## geikielite (TiMgO3)
r2SCAN results
energy released on reaction with ice: 0.01 eV per molecule

## RbAgCl2 (Cmcm)
HSE06 results
total magnetic moment per atom: 0.00 μB per atom

## InLiSe2 (R-3m, #166)
G0W0 with spin-orbit coupling results
computed Eg: 1.93 eV
experiment: InLiSe2 (Pna21): band gap 2.85 eV

## Hf2NbTe2 (I4/mmm)
r²SCAN, from the optical spectrum results
free-carrier plasma frequency ωp: 3.69 eV

## ScLiRb2Cl6 (Fm-3m, #225)
DD-r²SCANH with spin-orbit coupling results
computed Eg: 7.26 eV

## HfPdBaS3 (Cmcm, #63)
r2SCAN results
ΔHf: -1.69 eV/atom

## HgSrNa2As2 (Pmc2_1, #26)
r2SCAN results
ρ: 5.35 g/cm^3
signed distance to the hull of all other phases (positive above): -12 meV atom⁻¹
cohesion energy: 2.45 eV/atom

## GaPBr4Cl4 (I-4, #82)
r²SCAN+D4 results
Cl EFG Vzz: 32.36 10²¹ V/m²
chlorine quadrupole asymmetry parameter: 0.02
³⁵Cl nuclear quadrupole resonance frequency: 31.96 MHz
magnitude of the quadrupole coupling constant (QCC) of ³⁵Cl: 63.92 MHz

## AuBiO3 (Pnma, #62)
r2SCAN results
computed Eg: 1.13 eV

## RbCoP (P4/nmm)
r²SCAN+rVV10 results
ρ: 3.70 g/cm^3
signed distance to the hull of all other phases (positive above): 10 meV atom⁻¹
cohesion energy: 3.59 eV/atom
N(EF): 0.48 per eV per atom

## Pt6LaB2 (P6/mmm, #191)
r2SCAN results
total magnetic moment per atom: 0.00 μB per atom

## Li3NbO4 (C2/m)
r²SCAN+rVV10 results
V/N: 10.6 Å³ per atom
experiment: Li3NbO4 (I23): volume 9.36 Å³/atom (diffraction)